Within DFT-LDA, CCl3F3Si (space group C2/m, no. 12) is found to have a CBM effective mass of 1.26 m_0. Within HSE06 hybrid DFT, MgHg2Te3 (space group Cmc2_1, no. 36) is found to have a theoretical minimum direct band gap of 1.069 eV. V9Se8 (space group P1, no. 1) was studied in r2SCAN meta-GGA, where its atomic volume equals 16.9 Å^3/atom. Within HSE12, AcFeO6Cl (space group P312, no. 149) is found to have a magnetic moment per atom of 0.22 Bohr magnetons per atom. Within HSE06 hybrid DFT, cubic perovskite BaBiO3 (at 3 GPa) is found to have a theoretical E_gap of 0.00 eV. Within r2SCAN meta-GGA, CoPd4Ni2Fe (space group P4mm, no. 99) is found to have an atomic volume of 13.2 Å^3/atom. Within PET-OMat-S (machine-learned potential), Nb4W5 (space group C2/m, no. 12) is found to have a ΔH_f of -0.03 eV/atom. In experiments on Mg0.25Zn0.75O (alloy, wurtzite, P63mc), the band gap is 3.8 eV (film, 300 K, optical absorption). MgZn3O4 (space group Pm, no. 6) (-0.75% uniaxial strain along [001]) was studied in HSE06@PBE, where its theoretical E_gap equals 3.14 eV. PtCo3 (space group Pm-3m, no. 221) (-1.6% biaxial strain in the (110) plane) was studied in DFT (PBEsol), where its atomic volume equals 11.5 Å^3/atom. Within r2SCAN meta-GGA, BaMn2As2 (space group I4/mmm, no. 139) is found to have a magnetic moment per atom of 0.00 Bohr magnetons per atom. PtAs (space group P63/mmc) was studied in DFT (PBEsol), where its theoretical E_gap equals 0.00 eV. COSe (space group R3m, no. 160) was studied in SevenNet-l3i5+D3(BJ) (machine-learned potential) (remark: without LO-TO splitting), where its highest Γ-point phonon frequency equals 2068 cm^-1. MoN (space group Pnma, no. 62) was studied in DFT (PBEsol), where its transverse wave speed c_T in a polycrystalline solid equals 4.974 km/s and its elastic Debye temperature θ_D equals 766.3 K. Within r2SCAN meta-GGA, Au4Ga3Bi3 (space group P3m1, no. 156) (+1% biaxial strain in the (0001) plane, other dimensions held) is found to have a near-Fermi-level density of states (DOS, window half-width ≈ 0.2 eV) of 0.393 states/eV per atom, a ΔE vs. the undeformed cell of 2.404 meV per atom and a half-trace of the in-plane stress tensor (compression negative) of 1.621 GPa. Rb2AgCrI6 (space group P-3m1, no. 164) (spins alternating (10-10) planes) was studied in HSE06 hybrid DFT, where its maximum spin magnetic moment on a single atom equals 3.257 μ_B. Within DFT (PBEsol), Cu3SbS4 (space group P-43m, no. 215) is found to have a near-Fermi-level density of states (DOS, window half-width ≈ 0.2 eV) of 0.470 states/eV per atom. V4Zn4Co (space group I4/mmm) was studied in r2SCAN meta-GGA, where its ρ_calc equals 7.356 g/cm3, its avg. NN distance r_NN equals 2.509 Å, its lattice constant a equals 8.746 Å, its c lattice constant equals 3.094 Å and its avg. NN distance at the Zn site (12 neighbors) equals 2.709 Å. Within r2SCAN meta-GGA, Si5GeC4 (space group Imm2, no. 44) is found to have a theoretical E_gap of 0.00 eV. Within DFT (PBEsol), Ni4In5 (space group I4/mmm, no. 139) (remark: doubtful: the cell is unstable against strain in DFT) is found to have a C11 of 152.3 GPa, a C12 of 86.94 GPa, a C13 of 86.20 GPa, a C33 of 137.8 GPa and a C44 of -28.95 GPa. ZrAgZn6 (space group P4/mmm, no. 123) was studied in DFT-LDA, where its near-Fermi-level density of states (DOS, window half-width ≈ 0.2 eV) equals 0.293 states/eV per atom. Within SG4, Zr2Pt2GaAl (space group P-6m2) (+4.5% shear strain between [1-100] and [0001]) is found to have a near-Fermi-level density of states (DOS, window half-width ≈ 0.2 eV) of 0.548 states/eV per atom, a ΔE vs. the undeformed cell of 4.419 meV per atom and a stress in shear of 1.994 GPa. Within HSE06 hybrid DFT, InGa4P2As3 (space group Imm2, no. 44) is found to have a distance from arsenic to the furthest atom in its first coordination sphere of 2.609 Å. Within MACE-MPA-0 (machine-learned potential), VSnO2 (space group R-3m, no. 166) (remark: doubtful: the cell is unstable against strain in DFT) is found to have a K_0 of 121 GPa. Within SOGGA, TaCo (space group Pm-3m, no. 221) (-3% biaxial strain in the (001) plane) (remark: not the ground state) is found to have a near-Fermi-level density of states (DOS, window half-width ≈ 0.2 eV) of 1.285 states/eV per atom, an average Fermi velocity of 3.483 10⁵ m/s, a near-E_F spin polarization of -9.63 %, a maximum spin magnetic moment on a single atom of 0.826 μ_B, an atomic orbital magnetic moment (most magnetic element) of 0.069 μ_B and a ΔE vs. the undeformed cell of -6.139 meV per atom.